| compound | symmetry | case | functional | result | lab value |
|---|---|---|---|---|---|
| Ca₂N₂Zn | I4/mmm, #139 | +1.6% equibiaxial strain in (001) | GGA-PBEsol | lattice parameter a 3.607 Å; unit cell dimension c 12.39 Å; density 3.576 g cm⁻³; average nearest-neighbour interatomic distance 2.034 Å; d_min(Ca–first shell) 2.352 Å; first-shell Ca bond distance (max.) 2.558 Å | unstrained Ca2N2Zn (I4/mmm): a = 3.583, c = 12.658 Å (diffraction) |
| rock-salt CaSe | Fm-3m | - | revPBE | calculated electronic band gap 2.2 eV | band gap 3.85 eV (NaCl type, single crystal, 2 K, indirect, X conduction band to Γ valence band) |
| BiSbSe₃ | - | 2D form | HSE06@PBE | calculated min. direct gap 1.491 eV | - |
| HfMoN₃Ti | P3m1, #156 | - | GGA-PBEsol | heat of formation -1.4 eV atom⁻¹ | - |
| 2H-tin disulfide | P3̄m1, #164 | under uniaxial strain of +1% in the [11̄00] direction, other dimensions fixed | GW (G₀W₀@PBE) | calculated min. direct gap 2.477 eV | unstrained SnS2 (CdI2 type, P-3m1): smallest direct gap 2.88 eV (single crystal, forbidden direct transitions, optical absorption) |
| As₄B₂Ba₃ | P2₁2₁2₁, #19 | - | GGA-PBEsol | electron effective mass m* 0.70 m₀ | - |
| aluminum arsenide | - | -1.2% uniaxial deformation along [001] | SCAN | harmonic mean of the directional hole effective masses 0.307 m₀; strain energy per atom 0.822 meV atom⁻¹; uniaxial stress (+ tensile, − compressive) -0.938 GPa | - |
| TaNbO5 | Pmm2 | +0.5% uniaxial strain along [001] | GGA-PBE | lattice parameter a 3.857 Å; length of lattice vector b 7.433 Å; unit cell dimension c 6.252 Å; density 6.555 g cm⁻³; average nearest-neighbour interatomic distance 1.940 Å; d_min(O–first shell) 1.907 Å | - |
| Ba4MgZnAs4 | I222 | -1.5% biaxial strain in the (001) plane | GGA-PBE | lattice parameter a 6.576 Å; length of lattice vector b 6.961 Å; unit cell dimension c 13.73 Å; density 4.959 g cm⁻³; average nearest-neighbour interatomic distance 2.912 Å; d_min(As–first shell) 2.629 Å | - |
| O₁₀Ti₅V | Amm2, #38 | - | r²SCAN | total magnetic moment per atom 0.3 μB/atom | - |
| NiPd₂RuSi₄ | Pm, #6 | -2.4% uniaxial deformation along [100] | MACE-MPA-0 (machine-learned potential) | strain energy per atom 5.338 meV atom⁻¹; uniaxial stress (+ tensile, − compressive) -5.190 GPa | - |
| GaIn₂S₃ | Immm, #71 | +1.5% equibiaxial strain in (001) | GGA-PBEsol | near-Fermi-level density of states (DOS, window half-width ≈ 0.2 eV) 0.312 states/eV per atom | - |